First-principles data

| crystal | symmetry | system | theory | remark | result | measured |
|---|---|---|---|---|---|---|
| Ni2 O6 Pb1 Pt1 | R3, #146 | - | DFT (LDA) | - | density of electronic states g(E) within roughly 0.4 eV on either side of the Fermi level 0.450 states/eV per atom; spin polarisation in the vicinity of the Fermi level -25.67 %; maximum local spin moment 1.100 μB | - |
| As1 F6 In1(11-20) surface | R-3, #148 | 15.2 Å thick film | r²SCAN+SOC | doubtful: it includes the strain energy of another functional's geometry | specific surface energy 0.09 J/m^2 | - |
| gamma′-trinickel aluminide | - | - | DFT-r2SCAN | - | density of electronic states g(E) within roughly 0.4 eV on either side of the Fermi level 0.619 states/eV per atom; spin polarisation in the vicinity of the Fermi level -50.73 %; maximum local spin moment 0.326 μB | ordered moment 0.075 μB (cubic Cu3Au type (L1_2), for Ni, magnetisation) |
| Gd1 Mn1 Si1 | P4/nmm, #129 | - | PBEsol+SOC | - | net magnetization 3.05 μ_B/atom | saturation moment per atom 1.667 μB (magnetisation) |
| Ag1 Al1 Y1 | P-6m2, #187 | neutral V_Y (site 1 of 2), 36-atom cell, μi = μi(pure element) | r²SCAN+SOC | doubtful: it includes the strain energy of another functional's geometry | ΔEf 3.05 eV | - |
| Mg1 Pt6 Sn1 | P4/mmm, #123 | neutral V_Mg, 32 atoms per supercell | DFT-HSE06 | - | density of electronic states g(E) within roughly 0.4 eV on either side of the Fermi level 0.532 states/eV per atom | - |
| Cs2 Ge3 Te5 | C2/m, #12 | - | DFT-PBEsol | - | shear modulus (VRH average) 7.24 GPa; VRH Young's modulus 19.22 GPa; Poisson's ratio (Voigt–Reuss–Hill average) 0.327; polycrystalline longitudinal sound velocity 2.373 km/s; transverse acoustic velocity vT in polycrystalline form 1.202 km/s; Debye temperature from elastic constants 120.2 K | - |
| Ge4 Si9 Sn1 | R3m, #160 | neutral V_Si (site 8 of 9), 42 atoms per supercell | DFT-r2SCAN | - | average outward movement of the atoms coordinating the defect site -0.559 Å; maximum host-atom displacement 2.123 Å | - |
| Sr7Ca3 | C2/m | Sc substituting for Sr (site 3 of 4), 14.3% Sc | DFT-r2SCAN | - | density of electronic states g(E) within roughly 0.4 eV on either side of the Fermi level 1.374 states/eV per atom | - |
| As3 Y2 Zr1 | I4/mmm, #139 | - | DFT-r2SCAN | - | a-axis length 4.026 Å; lattice parameter c 17.02 Å; density 5.944 g/cc; mean nearest-neighbor separation 2.799 Å; shortest nearest-neighbor distance 2.758 Å | - |
| PdAgF4 | C2/m | - | DFT-HSE06 | doubtful: it includes the strain energy of another functional's geometry | E_form -1.23 eV atom⁻¹ | - |
| F6 K1 Na1 Ti1 | P312, #149 | neutral Kᵢ, 27 atoms per supercell | DFT (LDA) | - | M_tot per cell 1 μB; maximum local spin moment 0.298 μB | - |
| Ta3W5 | P4/mmm | (110) surface, 9.0 Å film | EAM (force field) | - | specific surface energy 2.28 J/m^2 | - |
| Cd1 Hg3 Se2 Te2(11-20) surface | R3m, #160 | 8.9 Å thick film | DFT-r2SCAN | - | mean nearest-neighbor separation 2.672 Å; z_max − z_min of the slab's atomic positions 7.706 Å; shortest nearest-neighbor distance 2.584 Å | - |
| Sn3Si3N8 | Cc | - | DFT-HSE06 | - | E_form -0.34 eV atom⁻¹ | - |
| Cd1 Te3 Zn2(100) surface | Cmc2₁, #36 | 6.6 Å thick film | GAM | - | electron affinity χ 3.37 eV | - |